- BaCaTi2O6 in Cm: GGA-PBEsol (remark: doubtful: it relaxed to a cell whose proportions differ from the given one's by over 8%) average volume per atom 12.1 Å^3/atom
- CoFe in Cm, No. 8: GGA-PBEsol average volume per atom 10.9 Å^3/atom; vs experimental value: CoFe (Pm-3m): volume 11.66 Å³/atom (diffraction)
- WTaRh3Al7 in P312: r²SCAN average volume per atom 14.9 Å^3/atom
- cubic perovskite BaMoO3 in Pm-3m: GGA-PBE average volume per atom 13.5 Å^3/atom
- Sn2SeTe in Pmc21: GGA-PBEsol average volume per atom 28.2 Å^3/atom
- GeSiO₄ in Cmmm, No. 65, uniaxial strain ε = +3% along [010]: rigid-ion Morse (force field) average volume per atom 9.0 Å^3/atom
- HfWN2 in P-6: GGA-PBEsol average volume per atom 11.3 Å^3/atom
- γ-Ca2SiO4 in Pnma, +2.4% biaxial strain in the (010) plane: rigid-ion Morse (force field) average volume per atom 14.2 Å^3/atom; vs experimental value: unstrained Ca2SiO4 (Pnma): volume 13.72 Å³/atom (diffraction)